{"compound": "Ba₂FeRuO₆", "space_group": "Fm-3m, #225", "method": "hybrid DFT (HSE06)", "ΔHf [eV atom⁻¹]": -2.04}
{"compound": "Zr₄CuAs", "space_group": "P4/mcc, #124", "method": "DFT (PBEsol)", "ΔHf [eV atom⁻¹]": -0.54}
{"compound": "VMoWSi₃C₆", "space_group": "P3m1, #156", "system": "(2+2) SL", "method": "SCAN", "remark": "doubtful: it includes the strain energy of another functional's geometry", "ΔHf [eV atom⁻¹]": 0.16}
{"compound": "niobium diphosphide", "space_group": "C2/m, #12", "method": "LAK", "remark": "doubtful: it includes the strain energy of another functional's geometry", "ΔHf [eV atom⁻¹]": -0.68}
{"compound": "LiNbO3-type ZnGeO3", "space_group": "R3c", "method": "LAK", "ΔHf [eV atom⁻¹]": -1.80}
{"compound": "VZnAlGa", "space_group": "I-4m2, #119", "system": "(3+3) SL", "method": "DFT (r2SCAN)", "ΔHf [eV atom⁻¹]": -0.17}
{"compound": "SrCaMo2O8", "space_group": "P-1", "system": "2 + 2 superlattice", "method": "DFT (PBEsol)", "ΔHf [eV atom⁻¹]": -2.59}
{"compound": "HfZrCSe", "space_group": "P-6m2, #187", "method": "DFT (r2SCAN)", "ΔHf [eV atom⁻¹]": -1.38}
{"compound": "MgPt2Si2", "space_group": "Cmcm", "method": "DFT (r2SCAN)", "ΔHf [eV atom⁻¹]": -0.72}
{"compound": "CrB-type YGe", "space_group": "Cmcm, #63", "method": "DFT (r2SCAN)", "ΔHf [eV atom⁻¹]": -1.00}
{"compound": "vanadium digermanide", "space_group": "I4/mmm, #139", "method": "PET-MAD-S 1.6 (machine-learned potential)", "ΔHf [eV atom⁻¹]": -0.04}
{"compound": "YGa₂", "space_group": "C2/m, #12", "measured": "YGa2 (P6/mmm): formation enthalpy = -204 kJ/mol (give or take 0.024, by direct synthesis calorimetry)", "method": "DFT (r2SCAN)", "ΔHf [eV atom⁻¹]": -0.62}